First-principles data

compound; symmetry; system; lab value; method; remark; calculated E_g [eV]
C5H4Br2OS2; C2/c; at 3 GPa; -; evGW0@r2SCAN; -; 4.12
Cs2SnCl2At2; I4/mmm; at 0.5 GPa; -; HSE12; -; 2.23
NaBaLaBr6; P3; -0.5% biaxial strain in the (0001) plane; -; DFT (PBEsol); -; 3.23
CaLa2TiO6; R-3; on the lattice of CaLa2ZrO6; -; hybrid DFT (HSE06); -; 4.66
AuAlTi2O6; P4/mmm; at 6 GPa; -; DFT (r2SCAN); -; 0.00
AsCl5; C2/m; at 1.5 GPa; -; r2SCANh; -; 2.25
C18H12Br4; P-1; -; -; HSE06+D3; -; 2.20
Cs4IrS4; C2/m; -; -; vdW-DF-cx; not the ground state; 0.00
SnGe4Se3Te2; I4mm; -; -; LAK; -; 0.33
NaSc2SbO6; R3; on the lattice of NaSc2BiO6; -; DD-r2SCANH; -; 5.85
SnZrSe2Te2; Cm; -; -; rev-vdW-DF2; -; 0.00
AgAlIBr3; P1; -; -; DD-r2SCANH; -; 5.55
HfNbSe2Te2; C2/m; -0.5% biaxial strain in the (100) plane; -; PBEsol+DMFT; -; 0.00
RbSO4F; P-1; -; -; TASK; -; 3.54
Pb4Sn2Se5Te; P3m1; -; -; HISS; -; 0.42
K4Li2AlGaP4; I222; at 8 GPa; -; PBE0; -; 3.45
RbCN; R3m; -; -; hybrid DFT (HSE06); -; 6.65
Sr2Cu2Al; R-3m; -2.4% biaxial strain in the (0001) plane; -; optB88-vdW; -; 0.00
Li2PtCl6; Fm-3m; -; -; hybrid DFT (HSE06); -; 3.12
SnO; Pmn2_1; -1.5% biaxial strain in the (100) plane, other dimensions held; unstrained SnO (P4/nmm): band gap = 0.7 eV; TASK; -; 2.28
Ti6MoFe; I4/mmm; +2.25% uniaxial strain along [001]; -; hybrid DFT (HSE06); -; 0.00
LiFeI4; P2/m; spins alternating (100) planes; -; hybrid DFT (HSE06); doubtful: a label or description may not fit the structure that was computed; 1.07
Mg2MoO5; Cmcm; -; -; DFT (PBEsol); -; 1.74
HfZrGe2O8; P-42m; -; -; hybrid DFT (HSE06); -; 2.72